DFT results

formula  space group  system  observed  theory  remark  result
RbCN  #59  -  -  r²SCAN  -  lowest optical phonon at the zone centre (negative if imaginary) 37.99 cm⁻¹; mean electronic relative permittivity 2.017; long-wavelength refractive index (mean over directions) 1.420
CaSbN  #11  -  -  HSE  -  lowest optical phonon at the zone centre (negative if imaginary) 84.20 cm⁻¹
Cs2SeSO5  P1  -  -  HSE  -  lowest optical phonon at the zone centre (negative if imaginary) 36.96 cm⁻¹
Ga4Cu2Fe  #139  -  -  HSE  doubtful: a missing or small moment may come from starting with too little spin, or none  lowest optical phonon at the zone centre (negative if imaginary) 76.40 cm⁻¹
CNH6F  #160  -  -  vdW-DF3-opt1  -  lowest optical phonon at the zone centre (negative if imaginary) 121.1 cm⁻¹
Al5P3Sb2  #160  -  -  GGA-PBEsol  -  lowest optical phonon at the zone centre (negative if imaginary) 40.25 cm⁻¹; mean lattice thermal conductivity at 300 K 22.94 W/(m K); lattice thermal conductivity across the c axis at 300 K 28.23 W/(m K); mean lattice thermal conductivity at 300 K with a single isotope of each element 23.19 W/(m K)
Zn2LaMg2  #139  (110) plane strained biaxially by -2%  -  HSE  -  lowest optical phonon at the zone centre (negative if imaginary) 94.92 cm⁻¹
CsLi2As  Pmmn  -  -  PET-OMat-S (machine-learned potential)  -  lowest optical phonon at the zone centre (negative if imaginary) -31.87 cm⁻¹
SnSi3  #115  P = 2 GPa  -  r²SCAN  -  lowest optical phonon at the zone centre (negative if imaginary) 102.7 cm⁻¹; mean lattice thermal conductivity at 300 K 63.88 W/(m K); lattice thermal conductivity across the c axis at 300 K 70.56 W/(m K); lattice thermal conductivity along the c axis at 300 K 50.50 W/(m K); mean lattice thermal conductivity at 300 K with a single isotope of each element 71.91 W/(m K)
wurtzite SiC  -  (11-20) plane strained biaxially by +2.4%  unstrained SiC (2H, P63mc): refractive index = 2.6686 (at 500 nm); unstrained SiC (P63mc): electronic permittivity = 6.84 (along c, long-wavelength limit of Cauchy fit to measured indices)  r²SCAN  -  lowest optical phonon at the zone centre (negative if imaginary) 268.5 cm⁻¹; mean electronic relative permittivity 6.728; long-wavelength refractive index (mean over directions) 2.594
Ga4PAsSb2  #25  -  -  vdW-DF3-opt2  -  lowest optical phonon at the zone centre (negative if imaginary) 55.19 cm⁻¹
HgZnSe2  #156  -  -  SOGGA11  -  lowest optical phonon at the zone centre (negative if imaginary) 26.79 cm⁻¹
Zn2Cl3Br  #25  -  -  PET-OMat-S+D3(BJ) (machine-learned potential)  -  lowest optical phonon at the zone centre (negative if imaginary) 32.17 cm⁻¹
galena (PbS)  Fm-3m  +1% biaxial strain in the (111) plane  -  GGA-PBEsol  -  lowest optical phonon at the zone centre (negative if imaginary) 60.32 cm⁻¹
stannite CdCu2GeTe4  -  -  -  GGA-PBEsol  -  lowest optical phonon at the zone centre (negative if imaginary) 41.38 cm⁻¹; mean lattice thermal conductivity at 300 K 5.695 W/(m K); lattice thermal conductivity across the c axis at 300 K 6.042 W/(m K); lattice thermal conductivity along the c axis at 300 K 5.003 W/(m K); mean lattice thermal conductivity at 300 K with a single isotope of each element 5.798 W/(m K)
Ta2Zr5  I4/mmm  -  -  PET-MAD-S 1.6 (machine-learned potential)  -  lowest optical phonon at the zone centre (negative if imaginary) 50.94 cm⁻¹